DFT results

r2SCAN meta-GGA run on Al2RhV3O12 in C2/m, Si on V's site finished: acceptor-related photoluminescence bandwidth (room temperature) = 0.66 eV, HR factor of the defect = 14.8
GGA-PBE run on CsCl-type AlOs(111) slab finished: electron work function = 4.8 eV
r2SCAN meta-GGA run on gamma-molybdenum monocarbide in P-6m2, No. 187 finished: heat of formation = -0.2 eV per atom; vs experiment: formation enthalpy = -8.4 kJ/mol (simple hexagonal, 298 K)
r2SCAN meta-GGA run on F4HRh in P2_1/c, No. 14 finished: atomic volume = 11 Å^3/atom
r2SCAN meta-GGA run on CaDySi2 in Pmmn, No. 59 finished: atomic volume = 22 Å^3/atom
HSE06 hybrid DFT run on calcium diamide in I4_1/amd, No. 141 finished: calculated smallest direct band-gap energy Eg,dir = 4.34 eV
r2SCAN meta-GGA run on ScMn4Al8 in I4/mmm finished: max. atomic moment = 2.60 μB, μ0M = 0.00 T, unsigned degree of spin polarisation at EF = 0.0 %, energy advantage of parallel spin alignment over the best alternative arrangement = -22 meV per magnetic atom
GGA-PBE run on dichromium boride in I4/mcm, No. 140 finished: atomic volume = 9 Å^3/atom; vs experiment: volume = 9.67 Å³/atom (diffraction)